| Formula | Space group | Case | Method | Remark | Result | measured |
|---|---|---|---|---|---|---|
| α-nitrogen(IV) oxide | - | - | SCAN+rVV10 | - | volume per atom 11.8 Å³ per atom | volume = 12.94 Å³/atom (100 K, diffraction) |
| Zr₃Se₄TeS | Cm | - | rVV10 | - | E_form -1.29 eV/atom | - |
| ordered In₀.₅Al₀.₅N | P3m1 | (112̄0) biaxial strain, ε∥ = +1%, ε⊥ = 0 | evGW0@r²SCAN | - | computed band-gap energy 1.99 eV | In0.5Al0.5N (alloy, wurtzite, P63mc): optical gap = 2.56 eV (film, sputtered on sapphire, degenerate n-type 10^20-10^21 cm-3, Burstein-Moss shifted) |
| ordered W₀.₂₅Mo₀.₇₅Se₂ | P6̄m2 | under uniaxial strain of -1.5% in the [112̄0] direction | r²SCAN+D3(BJ) | without LO-TO splitting | highest Γ-point phonon frequency 358 cm⁻¹ | - |